First-principles data

formula; symmetry; case; measured; method; remark; result
tetragonal Nb₄Mo₇Au₆Si₂₀(001) surface; I4/mmm; alternative termination; -; DFT (r2SCAN); -; specific surface energy 1.21 J m⁻²
PdAlTe2; I-42d; (101) surface; -; r2SCAN+rVV10; -; vacuum work function 4.74 eV
Cd2Zn3I8; P21/m; -; -; r2SCAN+rVV10; -; magnetization M 0.00 Bohr magnetons per atom
orthorhombic Mn₂GeO₆; Pbcn; -; -; DFT (r2SCAN); -; "site magnetic moment (max.) 2.40 μ_B; J_s 0.00 T; min(E_non-FM) − E_FM -24 meV per magnetic atom"
OsB2; P63/mmc; -; OsB2 (Pmmn): volume 9.18 Å³/atom (diffraction); DFT (r2SCAN); -; mean atomic volume 9.0 Å³ per atom
CsLa8AlTi3Ta8O40; P-1; -; -; DFT (r2SCAN); -; "shear modulus 28 GPa; modulus of elasticity 66 GPa"
orthorhombic Mn₃Pt₅; Cmmm; -; -; DFT (r2SCAN); -; B_0 200 GPa
CsGaS₂-mC64; -; -; -; DFT (r2SCAN); -; "theoretical density 3.87 g/cm³; energy relative to the most stable decomposition products -56 meV/atom; E_coh per atom 3.62 eV per atom"
HgAsP; R3m; (01-15) surface; -; r2SCAN+rVV10; may be polar; specific surface energy 0.52 J m⁻²
TiW3; Cmcm; dilute Cu solute; -; DFT (r2SCAN); -; "Cu solution energy E_sol 0.59 eV; ΔH_sol(Cu) at saturation 0.94 eV; Cu solute misfit volume ΔV -2.5 Å3; excess of the dissolution enthalpy at saturation over its element-referenced value 0.35 eV"
orthorhombic gallium(II) oxide (GaO); Pbca; -; -; hybrid DFT (HSE06); -; computed lowest direct bandgap 3.11 eV
tetragonal MgCuGa₂; P4/mmm; -; -; DFT (r2SCAN); -; "shear modulus 21 GPa; modulus of elasticity 57 GPa"
monoclinic GdGeBO₅; P2₁/c; -; -; r2SCAN+U, at the ground state's structure; -; predicted Ce³⁺ 5d level position below the host CBM 0.25 eV
rhombohedral Sr₆YPd₁₇; R3m; -; -; DFT (r2SCAN); -; B_0 90 GPa
orthorhombic Gd₂GaHf₃N₃(023) surface; Cmcm; -; -; DFT (r2SCAN); -; specific surface energy 1.85 J m⁻²
Ag2SnCl6; R-3; (01-12) surface; -; r2SCAN+rVV10; -; specific surface energy 0.26 J m⁻²
triclinic Ba₄Mn₄SiO₃(PO₄)(P₂O₇)₃; P1; -; -; r2SCAN+U; -; mean atomic volume 13.2 Å³ per atom
tetragonal CsGa₃F₈; P4/nmm; -; -; hybrid DFT (HSE06); -; "computed lowest direct bandgap 4.97 eV; computed band gap including spin-orbit coupling 4.75 eV"
hexagonal CsHfW₂Si₆N₁₂; P6̄2m; -; -; DFT (r2SCAN); -; mean atomic volume 13.0 Å³ per atom
hexagonal boron monophosphide (BP); P6₃mc; interstitial H atom (Hᵢ); -; the study of a defect (r2SCAN, against HSE06's band edges); -; E_f(defect) at E_F = (E_V + E_C)/2 for the most favorable chemical potentials 3.44 eV
orthorhombic lanthanum orthoborate (LaBO₃); Pnma; -; static permittivity 12.5 (ceramic, microwave frequency); hybrid DFT (HSE06); -; static ε_r 14.6
orthorhombic Al₅As₃S₃; I2₁2₁2₁; -; -; r2SCAN+rVV10; -; ΔE_f -0.86 eV per atom
CaLa2Cu2Zn4; Cmmm; -; -; DFT (PBEsol); -; "shear modulus 22 GPa; modulus of elasticity 59 GPa"
cubic Yb₄Ir₇As₆; Im3̄m; -; -; DFT (r2SCAN); the magnetic order is undecided; "site magnetic moment (max.) 0.35 μ_B; J_s 0.06 T; abs(P(E_F)) 72 %; min(E_non-FM) − E_FM 4 meV per magnetic atom"